{"compound": "tetragonal HgBe4S5", "space_group": "I-4m2, #119", "method": "HSE06", "V/N [Å³/atom]": 16.2}
{"compound": "MgLaCuP2", "space_group": "P3m1", "method": "r2SCAN", "V/N [Å³/atom]": 20.6}
{"compound": "rhombohedral ScBi3S6", "space_group": "R-3, #148", "method": "r2SCAN", "V/N [Å³/atom]": 26.5}
{"compound": "Heusler NbRu2Al", "method": "r2SCAN+SOC", "V/N [Å³/atom]": 14.6, "measured": "volume 14.43 Å³/atom (diffraction)"}